Calculated properties

With r2SCAN, we obtain for Au$_2$SnSb [R$\bar{3}$m, rhombohedral] (under biaxial strain of +0.75% in the (11$\bar{2}$0) plane) a mean atomic volume of 23.2 Å3/atom.
With r2SCAN+D4, we obtain for bismuth selenide (Bi$_2$Se$_3$) [R$\bar{3}$c, rhombohedral] a mean atomic volume of 31.0 Å3/atom. In experiments on Bi2Se3 (R-3m), the volume is 28.38 Å³/atom (diffraction).
With r2SCAN, we obtain for CaNiSi$_3$ [I4mm, tetragonal] a mean atomic volume of 15.9 Å3/atom.
Calculations on anticotunnite lithium oxide with AM05 yield a mean atomic volume of 7.9 Å3/atom. In experiments on Li2O (Fm-3m), the volume is 8.23 Å³/atom (diffraction).